Q: What does r2SCAN+rVV10 give for NiCuIn4 [I422] (remark: doubtful: it includes the strain energy of another functional's geometry)?
A: The formation energy is -0.09 eV per atom.

Task: estimate the PET-OMat-S (machine-learned potential) result for Hf4LiCu [Cmmm, No. 65].
Answer: formation energy -0.01 eV per atom

Q: What does SevenNet-0 (machine-learned potential) give for Sc6Al2O [Fm-3m, No. 225]?
A: The bulk modulus is 100 GPa.

Task: estimate the TM result for WFe2ScN [P4/mmm, No. 123].
Answer: formation energy -0.10 eV per atom

Task: estimate the DFT-r2SCAN result for PbGe3 [C2/m].
Answer: mean distance from Ge to its 4 nearest neighbours 2.568 Å

Q: What does DFT-r2SCAN give for MgTiF6 (magnesium hexafluorotitanate) [Fm-3m, No. 225] (remark: without LO-TO splitting)?
A: The highest zone-center phonon is 681 cm⁻¹.

Q: What does HSEsol+SOC give for AuInSe4 [C2/m, No. 12]?
A: The density of states within about 0.2 eV of the Fermi level is 0.127 states/eV per atom.

Task: estimate the DFT-HSE06 result for PdIn2SnBi [P3m1].
Answer: bulk modulus 55 GPa

Task: estimate the vdW-DF3-opt1 result for VPtGa [F-43m, No. 216].
Answer: theoretical band gap 0.21 eV

Q: What does PET-OMat-S (machine-learned potential) give for ZrNbAl4 [F-43m] (+0.5% biaxial strain in the (001) plane) (remark: without LO-TO splitting)?
A: The highest zone-center phonon is 500 cm⁻¹.

Q: What does GW (G₀W₀@HSE06) give for Sr2OTe [P4/nmm]?
A: The theoretical band gap is 3.50 eV.

Q: What does WC give for hexagonal diamond silicon [P63/mmc, No. 194] (-1.5% isotropic strain within the (10-10) plane)?
A: The energy relative to the unstrained cell is 6.206 meV/atom and the mean in-plane stress, positive in tension is -3.303 GPa.

Task: estimate the DFT-r2SCAN result for Mo2VC2 [R-3m].
Answer: volume 11.0 Å³ per atom

Task: estimate the r2SCAN+D3(BJ)-ATM result for BeZn2Se3 [Imm2].
Answer: theoretical band gap 2.65 eV

Q: What does r2SCAN+D3(BJ) give for CsKNaH2F [I4mm]?
A: The mean electronic relative permittivity is 2.462, the long-wavelength refractive index (mean over directions) is 1.569 and the birefringence (extraordinary less ordinary index) is 0.006.

Q: What does PET-OMat-S (machine-learned potential) give for CsK3AuCl3 [Pm-3m, No. 221] (-1.5% isotropic strain within the (111) plane)?
A: The volume is 37.5 Å³ per atom.

Experimentally, Ga0.75Al0.25As (alloy, F-43m) has a band gap of 1.81 eV (film, 300 K, direct, reflectivity).
Q: What does DD-RSH-CAM give for ordered Ga0.75Al0.25As [Amm2, No. 38]?
A: The theoretical band gap is 1.65 eV.

Q: What does DFT-PBEsol give for Pb5SSe3Te [R3m, No. 160]?
A: The lattice constant a is 4.334 Å, the lattice constant c is 53.05 Å, the density is 8.271 g/cm³ and the mean distance to the nearest neighbour is 3.040 Å.

Q: What does DFT-PBEsol give for RbKLi2S2 [P4mm, No. 99]?
A: The formation energy is -1.25 eV per atom.

Q: What does DFT-HSE06 give for TiCu2Al [P2/m, No. 10]?
A: The theoretical band gap is 0.00 eV.

Task: estimate the DFT-PBEsol result for BaCaCu [P4/nmm].
Answer: elastic constant C33 28.18 GPa, elastic constant C44 7.99 GPa, Drude plasma energy (mean over directions) 3.564 eV, Drude plasma energy (in the basal plane) 3.659 eV, Drude plasma energy (along c) 3.364 eV and resistivity times mean free path, ρλ (mean over directions) 16.26 10⁻¹⁶ Ω m²

Q: What does DFT-PBEsol give for BaZnAlSi2 [I-4m2, No. 119]?
A: The elastic constant C33 is 80.28 GPa, the elastic constant C44 is 47.64 GPa, the Drude plasma energy (mean over directions) is 4.492 eV, the Drude plasma energy (in the basal plane) is 4.298 eV, the Drude plasma energy (along c) is 4.857 eV and the resistivity times mean free path, ρλ (mean over directions) is 14.49 10⁻¹⁶ Ω m².

In experiments on CaF2 (Fm-3m), the smallest direct gap is 12.1 eV (far-UV reflectance).
Q: What does GLLB-SC give for orthorhombic calcium fluoride?
A: The theoretical smallest direct gap is 13.33 eV.

Q: What does GW (G₀W₀@PBEsol) give for K3InBr4 [I4/mmm] (+3.6% biaxial strain in the (001) plane, other dimensions held)?
A: The theoretical band gap is 4.16 eV.

Q: What does optB88-vdW give for MgO2 [Pa-3] (-4.5% biaxial strain in the (001) plane) (remark: without LO-TO splitting)?
A: The highest zone-center phonon is 882 cm⁻¹.

Q: What does BEEF-vdW give for AgIn2 [Fm-3m, No. 225]?
A: The density of states within about 0.2 eV of the Fermi level is 0.407 states/eV per atom and the mean Fermi velocity is 11.71 10⁵ m/s.

Q: What does DD-r2SCANH give for InMoO4F [C2/m, No. 12] (+1.5% axial strain in the [001] direction)?
A: The theoretical band gap is 7.38 eV.

Task: estimate the DFT-r2SCAN result for Sc4SnC2Sb [P-6m2, No. 187].
Answer: density of states within about 0.2 eV of the Fermi level 0.343 states/eV per atom

Task: estimate the DFT-PBEsol result for Ca2IrGaN [P4/mmm].
Answer: formation energy -0.60 eV per atom

Q: What does DFT-PBEsol give for TiMn3Au8 [Immm] (remark: doubtful: it relaxed to a cell whose proportions differ from the given one's by over 8%)?
A: The volume is 16.2 Å³ per atom.

Task: estimate the DFT-r2SCAN result for NaCuHgHfSSe3 [P1, No. 1].
Answer: hole mass (harmonic mean over directions) 1.541 m_e

Task: estimate the PET-MAD-S 1.6 (machine-learned potential) result for MgGa2GeN4 [I-4, No. 82].
Answer: shear modulus (Hill average) 104.8 GPa, Young's modulus (Hill average) 262.1 GPa, elastic constant C11 252.8 GPa, elastic constant C12 135.8 GPa, elastic constant C13 134.1 GPa and elastic constant C33 262.5 GPa